| formula | symmetry | system | expt. | theory | result |
|---|---|---|---|---|---|
| OsNbLiGe | F$\bar{4}$3m | - | - | N12 | static dielectric constant κ 41.3 |
| Al$_{2}$GaN$_{3}$ | I4/mmm | (001) plane strained biaxially by +1.6% | Al2GaN3 (alloy, P63mc): band gap 4.87 eV (film, optical transmittance and reflectance) | DFT-HSE06 | computed E$_{g}$ (direct) 4.628 eV |